crystal & space group & case & method & remark & result & expt. \\
\hline
SrNiO₂ & Cmcm & spins ferromagnetic & r2SCAN & - & maximum local spin moment 0.000 Bohr magnetons & - \\
NaVO2 & R-3m & - & PBE & not the ground state & maximum local spin moment 1.484 Bohr magnetons & NaVO2 (C2/m): ordered moment 0.98 μB (powder, for V) \\
Cr₂OSCl₂ & Pmm2 & - & rev-vdW-DF2 & - & maximum local spin moment 2.959 Bohr magnetons & - \\
LaFeAl2O6 & Fm-3m & - & r2SCAN & not the ground state & maximum local spin moment 3.894 Bohr magnetons & - \\
CoC2N2S2 & - & sheet, +6% uniaxial strain in its plane, at right angles to a shortest lattice vector & PBEsol & - & maximum local spin moment 0.845 Bohr magnetons & - \\
EuIn₂As₂ & P6₃/mmc & +1% uniaxial strain along [1-100] & PBEsol & - & maximum local spin moment 6.766 Bohr magnetons; strain-induced change in total energy 0.559 meV/atom; σ (uniaxial, tension positive) 0.678 GPa & - \\
Ni₃As₄O₁₄ & P-1 & - & r2SCAN & - & maximum local spin moment 1.880 Bohr magnetons & - \\
Mn₂P₂S₃Se₃ & R3 & +0.5% biaxial strain in the (0001) plane & rev-vdW-DF2 & - & maximum local spin moment 4.150 Bohr magnetons; strain-induced change in total energy 0.355 meV/atom; average in-plane stress (σ_xx + σ_yy)/2 (tensile > 0) 0.605 GPa & unstrained MnPS1.5Se1.5 (alloy, layered rhombohedral, MnPSe3 type, R-3): ordered moment 4.37 μB (for Mn, 15 K, neutron magnetic PDF) \\
cubic MnZrF₆ & - & - & PBE & - & maximum local spin moment 4.474 Bohr magnetons & - \\
Fe₅Sn₂As & Pbam & - & PBE & - & maximum local spin moment 2.390 Bohr magnetons & - \\
rhombohedral NdOF & R-3m & -1.5% biaxial strain in the (0001) plane & PBEsol & - & maximum local spin moment 2.829 Bohr magnetons; strain-induced change in total energy 4.889 meV/atom; average in-plane stress (σ_xx + σ_yy)/2 (tensile > 0) -3.402 GPa & - \\
NaCoZr₂Cl₁₁ & C2/m & - & PBE & - & maximum local spin moment 2.494 Bohr magnetons; harmonic mean of the directional hole effective masses 7.172 m0 & - \\